DFT results

Crystal; Symmetry; Case; Functional; Remark; Result; experiment
Co3Ni3Si4; Pmm2, no. 25; point defect V_Ni^0 (next to 2 Co, 3 Ni and 6 Si), 30-atom simulation cell; GAM; -; "electronic DOS in a window of about ±0.4 eV centered on the Fermi energy 0.718 states/eV per atom; spin polarization P close to the Fermi level -27.06 %; total spin moment per cell 7.34 Bohr magnetons; maximum spin magnetic moment on a single atom 1.275 Bohr magnetons"; -
ordered Mg0.5Zn0.5Se0.75Te0.25 (010); Cm, no. 8; 4.2 Å thick; DFT-r2SCAN; -; VBM depth below vacuum 6.2 eV; -
LaSc2Ga2; I4/mmm; Zr substituting for Sc, 1 in 10; DFT-PBEsol; -; electronic DOS in a window of about ±0.4 eV centered on the Fermi energy 1.036 states/eV per atom; -
Zr3PtPd2Al3; P-62m; (10-10) surface, 17.9 Å film; DFT (LDA); -; electronic DOS in a window of about ±0.2 eV centered on the Fermi energy 0.745 states/eV per atom; -
Cu2MoCl6; -; point defect V_Cl^0 in a sheet, 36-atom simulation cell; DFT-r2SCAN; -; "total spin moment per cell 9 Bohr magnetons; maximum spin magnetic moment on a single atom 1.962 Bohr magnetons"; -
Pt5Sn (100); Cmmm, no. 65; 10.0 Å thick; optB86b-vdW; doubtful: it includes the strain energy of another functional's geometry; E_surf 1.8 J/m²; -
Hf2Ti2SnS10; -; two-dimensional structure; WC; -; EA 5.7 eV; -
Cu2Al; -; (001) surface slab, ~11 Å thick, outermost Al replaced by Sn; DFT-PBEsol; -; electronic DOS in a window of about ±0.2 eV centered on the Fermi energy 0.332 states/eV per atom; -
WNi3Zn2; P4/mmm; (101) surface, 12.9 Å film; DFT-r2SCAN; -; "mean nearest-neighbour distance 2.479 Å; slab thickness between the outermost nuclei 12.03 Å; minimum distance between any two atoms 2.435 Å"; -
Li3NbO4; I-43m; -; DFT-r2SCAN; -; unit-cell parameter a 8.396 Å; a = 8.43 Å (body-centred cubic)
FeIrB; -; (100) surface slab, approximately 8 Å thick, indexed in the ordered unit cell, with Mn on the outermost Fe sites; DFT-PBEsol; -; "electronic DOS in a window of about ±0.2 eV centered on the Fermi energy 0.569 states/eV per atom; spin polarization P close to the Fermi level -36.03 %; maximum spin magnetic moment on a single atom 3.586 Bohr magnetons"; -
MgAg2Cu (110); Fm-3m, no. 225; 6.7 Å thick; rev-vdW-DF2; doubtful: the k-mesh, or the interpolation on it, may be too coarse; vacuum work function 4.4 eV; -
Co3Si; Cmcm, no. 63; -; DFT-HSE06; doubtful: the cells may be in different spin or electronic states, so their differences needn't come from the stated change; "electronic DOS in a window of about ±0.2 eV centered on the Fermi energy 0.388 states/eV per atom; spin polarization P close to the Fermi level -26.18 %; maximum spin magnetic moment on a single atom 2.054 Bohr magnetons"; -
ZrPtSe2Te2; P-3m1, no. 164; point defect Cr_Pt, 1 of 4 replaced; PBEsol+DMFT; -; "max. long-lived d moment (PM state) 3.224 Bohr magnetons; max. d-shell μ_inst 3.455 Bohr magnetons"; -
BiSbSeTe2; R-3m, no. 166; two-dimensional structure, 1-layer slab; HSE06+D3(BJ); -; CBM effective mass 0.11 m₀; -
zircon-type ScVO4; I41/amd; -; HSE12; -; "theoretical largest gap near EF 4.651 eV; theoretical electronic gap between occupied and empty levels 4.651 eV"; optical gap 3.49 eV (77 K, lowest band of the luminescence excitation spectrum)
PdSeI2 (100); P-1, no. 2; 12.3 Å thick; DFT (LDA); -; theoretical min. direct gap 0.218 eV; -
AlPSe3; R3, no. 146; -; rVV10; -; "reciprocal of the direction-averaged inverse hole effective mass 0.573 m₀; shear modulus (VRH average) 8.77 GPa; Hill-averaged Young's modulus 24.06 GPa; C11 70.87 GPa; C12 56.95 GPa"; -
Ni6SbTe2 (100); I4mm, no. 107; 5.6 Å thick; DFT-r2SCAN; doubtful: the cells may differ in a second way, such as a distortion that only some of them made, so their differences needn't come from the stated change; slab thickness between the outermost nuclei 4.826 Å; -
IrCoCu2Al6; P3m1; Pt substituting for Ir, 1 in 4; DFT-r2SCAN; -; electronic DOS in a window of about ±0.4 eV centered on the Fermi energy 0.245 states/eV per atom; -
AlB2P3; P63mc, no. 186; point defect Ga_B (site 2 of 2), 1 of 16 replaced; DFT-HSE06; -; "theoretical largest gap near EF 0.915 eV; theoretical electronic gap between occupied and empty levels 0.915 eV"; -
Ta2NbWC3 (11-20); R3m, no. 160; 6.2 Å thick; vdW-DF-cx; doubtful: it includes the strain energy of another functional's geometry; E_surf 3.7 J/m²; -
Fe2Co3Ni2; C2/m; (100) surface, 7.7 Å film; DFT-r2SCAN; -; "mean nearest-neighbour distance 2.388 Å; slab thickness between the outermost nuclei 6.740 Å; minimum distance between any two atoms 2.362 Å"; -
Rb3BiS4; I-43m, no. 217; -; DFT-r2SCAN; -; CBM effective mass 1.01 m₀; -
NiCr2S4; I41/amd, no. 141; point defect Cd_Ni, 1 of 4 replaced; r²SCAN-L; doubtful; "electronic DOS in a window of about ±0.4 eV centered on the Fermi energy 0.411 states/eV per atom; spin polarization P close to the Fermi level 79.60 %; total spin moment per cell 18.12 Bohr magnetons; maximum spin magnetic moment on a single atom 2.738 Bohr magnetons"; -
2H-copper aluminum dioxide (10-10); P63/mmc, no. 194; 9.9 Å thick; DFT-HSE06; -; VBM depth below vacuum 5.5 eV; -
Sc2ZrN2; R-3m, no. 166; point defect Hf_Sc, 1 of 14 replaced; DFT-HSE06; -; electronic DOS in a window of about ±0.4 eV centered on the Fermi energy 0.406 states/eV per atom; -
Ni3Sn-type UPt3 (0001); -; 5.0 Å thick; DFT-r2SCAN; -; net magnetic moment μ 0.5 μ_B/atom; -
PtSbSe (010); Pmn21, no. 31; 5.2 Å thick; DFT-PBEsol; -; E_surf 1.4 J/m²; -
CrAu8Ag2 (010); P-1, no. 2; 9.8 Å thick; DFT-PBEsol; not the ground state; vacuum work function 5.0 eV; -
Cd3Hg2S3Se2; C2; (100) surface, 4.7 Å film; DFT-r2SCAN; -; VBM depth below vacuum 6.0 eV; -
Y2NiF8 (110); C2/m, no. 12; 5.5 Å thick; r²SCAN+rVV10; -; E_surf 1.3 J/m²; -